DFT results

At the LDA level, orthorhombic LiSe₂NbO₇ (No. 63) (remark: doubtful: it includes the strain energy of another functional's geometry) shows a formation enthalpy of -1.8 eV/atom.
According to PBE+D3(BJ), Cd2SeTe (R3m) (+1% biaxial strain in the (0001) plane) has a lowest zone-center optical phonon frequency (negative if imaginary) of 27.94 cm-1.
At the PET-OMat-S (machine-learned potential) level, orthorhombic GaAlTe₃ (No. 74) shows an atomic volume of 29 Å3/atom.
At the HSE06 level, hexagonal BaAgBi (No. 194) (pressure: 1.5 GPa) shows a calculated electronic band gap of 0.0 eV.
According to PET-MAD-S 1.6 (machine-learned potential), monoclinic InGa₃Al₂N₆ (No. 8) has a θ_D from elastic constants of 634.2 K.
According to SevenNet-l3i5 (machine-learned potential), 2H delafossite AgAlO₂ has an atomic volume of 11 Å3/atom. In experiments on it, the volume is 11.09 Å³/atom (diffraction).
According to PBE, tetragonal PbSiC₂ (No. 115) has a formation enthalpy of 0.7 eV/atom.
At the PBEsol level, a 2D slab of TaWS₂Se₂ (uniaxial strain ε_yy = -1.6%, y in-plane and ⊥ shortest lattice vector) shows a calculated electronic band gap of 0.0 eV.
At the PET-OMat-S (machine-learned potential) level, trigonal Hg₃S₂Se (No. 156) (pressure: 3 GPa) shows an elastic constant C44 of 12.77 GPa, a polycrystalline Poisson's ratio ν (Hill average) of 0.382, a longitudinal sound speed in the polycrystalline material of 3.239 km/s, a transverse elastic wave velocity in the polycrystal of 1.414 km/s and a θ_D from elastic constants of 159.1 K.
At the PBEsol0 level, wurtzite InSb shows a calculated electronic band gap of 0.6 eV. When InSb (zincblende, F-43m) is measured, the band gap is 0.17 eV (300 K).
According to PBEsol, InGaP2 (Cm) has a crystallographic density D_x of 4.534 g/cc, a mean nearest-neighbor separation of 2.399 Å, a unit cell dimension a of 6.906 Å, a lattice parameter b of 11.96 Å, a lattice parameter c of 6.554 Å and a conventional-cell β of 90.01 °.
At the PBEsol level, 6H-ZnS shows a unit cell dimension a of 3.784 Å, a lattice parameter c of 18.56 Å, a crystallographic density D_x of 4.218 g/cc and a mean nearest-neighbor separation of 2.318 Å. Measurements on it find a = 3.82, c = 18.72 Å (6H) and a density of 4.099 g/cm³ (6H).
At the PET-OMAD-S (machine-learned potential) level, orthorhombic ordered NbAs₀.₅P₀.₅ (No. 44) shows an atomic volume of 16 Å3/atom.
According to GFN1-xTB (tight binding), wurtzite Si₀.₅Ge₀.₅ (uniaxially strained by +2.4% along [11-20], zero transverse strain) (remark: without LO-TO splitting) has a highest-frequency Γ mode without LO–TO splitting of 320 cm-1. Measurements on Si0.5Ge0.5 (diamond-type random alloy, Fd-3m) find a highest zone-centre phonon of 490 cm⁻¹ (film, 300 K, Raman scattering).
According to MACE-MPA-0 (machine-learned potential), rhombohedral AuGaSe₂ (No. 160) has a compression modulus of 33 GPa.
According to LDA, rhombohedral ordered Ge₁.₅Si₁.₅N₄ (No. 146) (+1.6% (0001) biaxial strain, out-of-plane dimension fixed) has an average electron effective mass of 0.37 mₑ.
At the PBE level, zinc-blende AlP (remark: without LO-TO splitting) shows a highest-frequency Γ mode without LO–TO splitting of 427 cm-1. In experiments on it, the zone-centre TO phonon is 54.6 meV, or 440 cm⁻¹ (300 K).
According to GFN1-xTB (tight binding), Ti4CN3 (Cmmm) (+0.5% biaxial strain in the (100) plane) has an atomic volume of 9 Å3/atom.
At the PBEsol level, rhombohedral ordered Sn₀.₄Ge₀.₃Si₀.₃ (No. 160) (+1.8% [11-20]/[0001] shear strain) shows an electronic DOS in a window of about ±0.2 eV centered on the Fermi energy of 0.123 states/eV per atom, an energy relative to the unstrained structure of 0.713 meV per atom and a shear stress of 0.482 GPa.
At the HSE06@PBE level, HgBe3S2Se2 (P3m1) shows a calculated E_g (direct) of 2.418 eV.
At the MACE-MPA-0 (machine-learned potential) level, trigonal La₂YLuO₆ (No. 156) (pressure: 6 GPa) shows an atomic volume of 14 Å3/atom.
At the r2SCAN level, CrGaS2Br2 (Pmm2) shows a magnetic moment of 0.5 μ_B/atom.
At the PBE level, orthorhombic K₂AgBi (No. 63) (-0.75% uniaxial deformation along [100]) shows a unit cell dimension a of 10.71 Å, a lattice parameter b of 8.489 Å, a lattice parameter c of 6.478 Å, a crystallographic density D_x of 4.457 g/cc, a mean nearest-neighbor separation of 3.227 Å and a smallest first-neighbour distance of bismuth of 2.821 Å.
At the GFN1-xTB (tight binding) level, trigonal Ge₃C (No. 156) shows a lowest zone-center optical phonon frequency (negative if imaginary) of 42.14 cm-1.
At the PBE level, orthorhombic NbW₂Mo₂ (No. 69) (+1% uniaxial deformation along [100]) shows an atomic volume of 16 Å3/atom.
According to r2SCAN+rVV10, WMoS2Te2 (P-6m2) has a compression modulus of 50 GPa.
At the SevenNet-0 (machine-learned potential) level, trigonal SrCd₂As₂ (No. 164) shows a lowest zone-center optical phonon frequency (negative if imaginary) of 51.34 cm-1.
At the PBEsol level, β-NiAl (ε_biax = +0.75% in the (001) plane) shows a crystallographic density D_x of 6.041 g/cc, a mean nearest-neighbor separation of 2.483 Å, a smallest first-neighbour distance of aluminum of 2.483 Å, a longest Al bond length in the first coordination shell of 2.483 Å and a (001) out-of-plane strain of -1.106 %. Experimentally, unstrained NiAl (B2, Pm-3m) has a density of 5.9 g/cm³.
According to r2SCAN+rVV10, Pb2SnNb3O9 (P-3m1) has a calculated electronic band gap of 0.0 eV.
According to r2SCAN, tetragonal ZrCrMnOs (No. 119) has a magnetic moment of 0.7 μ_B/atom.
According to PBE, wurtzite CdS (No. 186) has an elastic constant C33 of 86.01 GPa, an elastic constant C44 of 14.92 GPa, a polycrystalline Poisson's ratio ν (Hill average) of 0.356, a longitudinal sound speed in the polycrystalline material of 4.089 km/s, a transverse elastic wave velocity in the polycrystal of 1.936 km/s and a θ_D from elastic constants of 218.0 K. As measured, CdS (P63mc) has a C33 of 93.9 GPa (hexagonal (6mm), single crystal), a C44 of 14.8 GPa (wurtzite), a Poisson's ratio of 0.364 (isotropic average of measured elastic constants), a longitudinal speed of sound of 4.24 km/s (wurtzite), a transverse speed of sound of 1.84 km/s (wurtzite) and a Debye temperature of 210 K (300 K).
According to GFN1-xTB (tight binding), rhombohedral C (No. 166) (ε_biax = +0.8% in the (0001) plane) (remark: without LO-TO splitting) has a highest-frequency Γ mode without LO–TO splitting of 1454 cm-1. Experimentally, unstrained C (diamond, Fd-3m) has a highest zone-centre phonon of 1332 cm⁻¹ (single crystal, Raman).